Crystal  Space group  Case  Functional  Result  experiment
Mg2NiZn  Fm-3m  -  PBEsol  elastic stiffness coefficient c44 70.19 GPa; Drude ħω_p (rms average over x, y and z) 7.124 eV; ρ × λ (directional average) 8.606 10⁻¹⁶ Ω m²; ν (Hill average) 0.304  -
CuPS3  P42/mnm  at a pressure of 2 GPa  PBEsol  calculated Eg 1.05 eV  CuPS3 (P42/mnm) at ambient pressure: band gap = 2.2 eV (298 K, UV-vis diffuse reflectance)
MgYNi2Ga2  P-3m1  -  r2SCAN+rVV10  calculated Eg 0.00 eV  -
Sn2GeSiO8  Cmm2  -  PBEsol  low-frequency dielectric constant 14.8  -
Ti4CrC4  I4/m  -  r2SCAN  total magnetic moment per atom 0.29 μ_B/atom  -
SrCoSi  P4/nmm  -  HSE06  calculated Eg 0.00 eV  -
LaGaTeSe  Pmc21  -  r2SCAN  formation energy per atom -1.44 eV atom⁻¹  -
LaInO3  P63/mmc  under uniaxial strain of -3% in the [11-20] direction  HSE06  volume per atom 15.5 Å3/atom  unstrained LaInO3 (Pnma): volume = 13.97 Å³/atom (295 K, diffraction)